Simulation summary

We ran PET-OMAD-S+D3(BJ) (machine-learned potential) on rhombohedral Al₄As₆B₃N [R3m, No. 160] and found that its shear modulus (Hill average) is 42.30 GPa, its Young's modulus (Hill average) is 110.6 GPa, its elastic constant C11 is 146.3 GPa, its elastic constant C12 is 54.51 GPa, its elastic constant C13 is 59.86 GPa and its elastic constant C33 is 241.1 GPa.

We ran SevenNet-l3i5 (machine-learned potential) on hexagonal HfNbN₂ (hafnium niobium nitride) [P6̄m2, No. 187] and found that its shear modulus (Hill average) is 130.7 GPa, its Young's modulus (Hill average) is 333.7 GPa, its elastic constant C11 is 439.2 GPa, its elastic constant C12 is 168.8 GPa, its elastic constant C13 is 144.1 GPa and its elastic constant C33 is 446.2 GPa.

When TiSiO4 [P-421m] is calculated with rigid-ion Morse (force field), the shear modulus (Hill average) is 137.6 GPa, the Young's modulus (Hill average) is 350.6 GPa, the elastic constant C11 is 397.6 GPa, the elastic constant C12 is 145.0 GPa, the elastic constant C13 is 186.2 GPa and the elastic constant C33 is 533.3 GPa.

When trigonal ZrWTaC₃ (zirconium tungsten tantalum carbide) [P3m1, No. 156] is calculated with PET-OMAD-S (machine-learned potential), the shear modulus (Hill average) is 162.7 GPa, the Young's modulus (Hill average) is 412.0 GPa, the elastic constant C11 is 495.8 GPa, the elastic constant C12 is 174.4 GPa, the elastic constant C13 is 213.1 GPa and the elastic constant C33 is 451.3 GPa.

When trigonal Ta-Nb-Al compound Ta₃NbAl₈ [P3m1, No. 156] is calculated with PET-OMat-S (machine-learned potential), the shear modulus (Hill average) is 76.78 GPa, the Young's modulus (Hill average) is 194.4 GPa, the elastic constant C11 is 251.4 GPa, the elastic constant C12 is 80.45 GPa, the elastic constant C13 is 87.49 GPa and the elastic constant C33 is 233.2 GPa.

When hexagonal SnS (tin sulfide) [P6̄m2, No. 187] is calculated with MACE-MPA-0 (machine-learned potential), the shear modulus (Hill average) is 14.64 GPa, the Young's modulus (Hill average) is 39.88 GPa, the elastic constant C11 is 52.15 GPa, the elastic constant C12 is 39.91 GPa, the elastic constant C13 is 33.51 GPa and the elastic constant C33 is 146.9 GPa. As measured, SnS (Pnma) has a shear modulus of 23.1 GPa (at room temperature, from the speeds of sound, on a sintered polycrystal) and a Young's modulus of 39.6 GPa (ultrasonic pulse echo).

When orthorhombic Al₄As₃In₄Sb₅ [Pmm2, No. 25] is calculated with PET-OMat-S (machine-learned potential), the shear modulus (Hill average) is 25.12 GPa, the Young's modulus (Hill average) is 63.99 GPa, the Poisson's ratio (Hill average) is 0.274, the Vickers hardness (empirical estimate) is 3.793 GPa, the longitudinal speed of sound in a polycrystal is 4.113 km/s and the transverse speed of sound in a polycrystal is 2.296 km/s.

We ran MACE-MPA-0 (machine-learned potential) on hexagonal LiCo₆B₄ (lithium cobalt boride) [P6̄m2, No. 187] and found that its shear modulus (Hill average) is 100.1 GPa, its Young's modulus (Hill average) is 260.2 GPa, its elastic constant C11 is 367.0 GPa, its elastic constant C12 is 163.0 GPa, its elastic constant C13 is 162.3 GPa and its elastic constant C33 is 263.0 GPa.

We ran PET-OMat-S (machine-learned potential) on trigonal HfMoN₂ (hafnium molybdenum nitride) [P3̄m1, No. 164] and found that its shear modulus (Hill average) is 154.9 GPa, its Young's modulus (Hill average) is 390.8 GPa, its elastic constant C11 is 411.0 GPa, its elastic constant C12 is 114.3 GPa, its elastic constant C13 is 237.7 GPa and its elastic constant C33 is 573.5 GPa.

When Zn2HfGeO6 [R3] is calculated with MACE-MPA-0 (machine-learned potential), the shear modulus (Hill average) is 85.59 GPa, the Young's modulus (Hill average) is 218.9 GPa, the elastic constant C11 is 326.5 GPa, the elastic constant C12 is 136.6 GPa, the elastic constant C13 is 97.92 GPa and the elastic constant C33 is 211.8 GPa.

We ran MACE-MPA-0 (machine-learned potential) on monoclinic V₂TaNbO₈ (vanadium tantalum niobium oxide) [C2/m, No. 12] and found that its shear modulus (Hill average) is 71.01 GPa and its Young's modulus (Hill average) is 188.0 GPa.

When rhombohedral AlNdO₃ is calculated with PET-OMat-S (machine-learned potential), the shear modulus (Hill average) is 118.9 GPa, the Young's modulus (Hill average) is 294.1 GPa, the elastic constant C11 is 355.1 GPa, the elastic constant C12 is 118.6 GPa, the elastic constant C13 is 88.85 GPa and the elastic constant C33 is 374.3 GPa.

When tetragonal MgHgS₂ (magnesium mercury sulfide) [P4̄m2, No. 115] is calculated with WC, the shear modulus (Hill average) is 15.21 GPa, the Young's modulus (Hill average) is 41.90 GPa, the elastic constant C11 is 86.52 GPa, the elastic constant C12 is 40.28 GPa and the elastic constant C13 is 50.98 GPa.

We ran MACE-MPA-0 (machine-learned potential) on trigonal TaW₂MoN₄ (tantalum tungsten molybdenum nitride) [P3̄m1, No. 164] and found that its shear modulus (Hill average) is 184.4 GPa, its Young's modulus (Hill average) is 483.1 GPa, its elastic constant C11 is 655.7 GPa, its elastic constant C12 is 337.2 GPa, its elastic constant C13 is 257.9 GPa and its elastic constant C33 is 793.3 GPa.

We ran Stillinger-Weber (force field) on rhombohedral CdZn₄S₅ (cadmium zinc sulfide) [R3m, No. 160] and found that its shear modulus (Hill average) is 29.27 GPa, its Young's modulus (Hill average) is 78.21 GPa, its elastic constant C11 is 121.5 GPa, its elastic constant C12 is 56.41 GPa, its elastic constant C13 is 58.28 GPa and its elastic constant C33 is 126.6 GPa.

When cubic V₂C (vanadium carbide) [Fd3̄m, No. 227] is calculated with GFN1-xTB (tight binding) (remark: doubtful: the cell is unstable against strain in DFT), the shear modulus (Hill average) is 42.77 GPa, the Young's modulus (Hill average) is 115.3 GPa, the elastic constant C11 is 175.9 GPa, the elastic constant C12 is 101.4 GPa and the elastic constant C44 is 46.89 GPa.

We ran EAM (force field) on tetragonal Fe-Co-Pt compound Fe₂Co₃Pt₃ [P4̄m2, No. 115] and found that its shear modulus (Hill average) is 54.31 GPa, its Young's modulus (Hill average) is 149.6 GPa, its elastic constant C11 is 242.4 GPa, its elastic constant C12 is 185.0 GPa, its elastic constant C13 is 184.9 GPa and its elastic constant C33 is 229.4 GPa.

We ran PET-OMAD-S (machine-learned potential) on orthorhombic LiCuBr₂ (lithium copper bromide) [Pmn2₁, No. 31] and found that its shear modulus (Hill average) is 7.50 GPa and its Young's modulus (Hill average) is 20.92 GPa.

We ran PET-OMAD-S+D3(BJ) (machine-learned potential) on Y2ScAlN4 [P2/m] and found that its shear modulus (Hill average) is 119.8 GPa, its Young's modulus (Hill average) is 296.3 GPa, its Poisson's ratio (Hill average) is 0.237, its longitudinal speed of sound in a polycrystal is 8.022 km/s, its transverse speed of sound in a polycrystal is 4.711 km/s and its elastic Debye temperature is 683.6 K.

We ran PBEsol on rhombohedral Cl₁₂Cs₄GeZr [R3̄m, No. 166] and found that its shear modulus (Hill average) is 5.96 GPa, its Young's modulus (Hill average) is 15.17 GPa, its elastic constant C11 is 19.88 GPa, its elastic constant C12 is 7.26 GPa and its elastic constant C13 is 6.41 GPa.

We ran PET-MAD-S 1.6 (machine-learned potential) on YSc6InN8 [C2/m] and found that its shear modulus (Hill average) is 141.1 GPa and its Young's modulus (Hill average) is 336.3 GPa.

We ran PBE on NbAs [I41md] and found that its shear modulus (Hill average) is 89.26 GPa, its Young's modulus (Hill average) is 226.5 GPa, its elastic constant C11 is 269.5 GPa, its elastic constant C12 is 140.0 GPa, its elastic constant C13 is 111.2 GPa and its elastic constant C33 is 219.2 GPa.

When tetragonal ScBiO₄ (scandium bismuth oxide) [I4̄, No. 82] is calculated with SevenNet-l3i5+D3(BJ) (machine-learned potential), the shear modulus (Hill average) is 6.10 GPa, the Young's modulus (Hill average) is 15.19 GPa, the elastic constant C11 is 19.94 GPa, the elastic constant C12 is 1.51 GPa, the elastic constant C13 is 7.49 GPa and the elastic constant C33 is 17.16 GPa.

When hexagonal In₂GaAlO₆ (indium gallium aluminum oxide) [P6̄m2, No. 187] is calculated with PBEsol, the shear modulus (Hill average) is 83.28 GPa, the Young's modulus (Hill average) is 218.2 GPa, the elastic constant C11 is 289.3 GPa, the elastic constant C12 is 152.5 GPa and the elastic constant C13 is 136.0 GPa.